First-principles data

Crystal & Symmetry & Case & experiment & Functional & Result \\
\hline
Mn$_2$VGa & Fm$\bar{3}$m, cubic & - & ordered moment = -1.28 μB (for Mn, 295 K, neutron diffraction at room temperature), net moment = 0.47 μB/atom (at 5 K, on a polycrystal) & PBE & maximum on-site magnetic moment 1.39 Bohr magnetons; spontaneous magnetization 0.47 T; unsigned degree of spin polarisation at E$_F$ 94 % \\
ScNiSi & F-43m & - & - & PBE & density 4.44 g cm⁻³; energy above the lowest-energy combination of other phases 246 meV per atom; energy of cohesion 5.13 eV per atom; N(E$_F$) 1.22 per eV per atom \\
Mg$_2$ZnP$_2$ & P2/m, monoclinic & - & - & HSE06 & calculated E$_g$ (direct) 1.64 eV \\
Rh2TiAl & P4/mmm & - & - & r2SCAN & magnetization M 0.0 μB per atom \\
KCdP & P6$_3$/mmc, hexagonal & element: K & - & r²SCAN, harmonic & min ω$_{opt}$(Γ) (r2SCAN, < 0 if imaginary) 49 cm-1; highest Γ-point phonon frequency without LO-TO splitting (r2SCAN) 274 cm-1; r2SCAN minimum phonon frequency ω$_{min}$ over cell-doubling modes (< 0 if imaginary) 33 cm-1; wavenumber of the largest imaginary mode at the r²SCAN level (written as negative, 0 if absent) 0 cm-1; highest r2SCAN phonon frequency 328 cm-1; avg. phonon freq. (DFT, r2SCAN) 142 cm-1 \\
CaHgSb$_2$ & P4/nmm, tetragonal & - & - & r2SCAN & volume 27 Å3/atom \\
K$_3$Ag(CN)$_3$ & P$\bar{1}$, triclinic & - & - & r2SCAN & heat of formation -0.2 eV per atom \\
SrAu$_2$In$_2$ & Pnma, orthorhombic & - & - & r2SCAN & calculated electronic band gap 0.0 eV \\
rock-salt RbI & Fm-3m & - & volume = 49.47 Å³/atom (diffraction) & the RPA on the volume (on PBEsol's orbitals) & equilibrium volume V$_0$ within the random phase approximation (RPA) 49.07 Å3/atom \\
VReBr$_6$ & P4$_2$/m, tetragonal & - & - & r²SCAN+U+rVV10 & largest altermagnetic splitting between spin-up and spin-down bands 0.38 eV; average altermagnetic (AM) splitting of opposite-spin bands 0.105 eV; energy by which the lowest altermagnetic ordering is favored over its best non-AM competitor 1.1 meV per magnetic atom \\
caesium nickel fluoride & Pm$\bar{3}$m, cubic & - & CsNiF3 (P63/mmc): ordered moment = 2.26 μB (for Ni, neutron diffraction); CsNiF3 (phase not stated): saturation moment per atom = 0.12 μB (4.2 K, not the form ordering near 2.7 K) & r²SCAN+U & maximum on-site magnetic moment 1.77 Bohr magnetons; spontaneous magnetization 0.00 T; energy by which FM order is favored over the best competing order -50 meV per magnetic atom \\
Np2Pd2In & P4/mbm & - & - & r2SCAN & maximum on-site magnetic moment 3.67 Bohr magnetons; spontaneous magnetization 0.00 T; unsigned degree of spin polarisation at E$_F$ 0.0 %; energy by which FM order is favored over the best competing order -26 meV per magnetic atom \\
Mg$_2$Rh & I4/mmm, tetragonal & - & - & r2SCAN & heat of formation -0.4 eV per atom \\
CaHg$_2$Zn$_2$ & I4/mmm, tetragonal & - & - & r2SCAN & volume 22 Å3/atom \\
Cs4CoS2I2 & Immm & - & - & r²SCAN+rVV10 & maximum on-site magnetic moment 2.07 Bohr magnetons; spontaneous magnetization 0.00 T; energy by which FM order is favored over the best competing order -114 meV per magnetic atom \\
LuTa$_2$WB$_8$ & P6/mmm, hexagonal & - & - & r2SCAN & density 11.89 g cm⁻³; energy of cohesion 7.09 eV per atom; N(E$_F$) 0.20 per eV per atom \\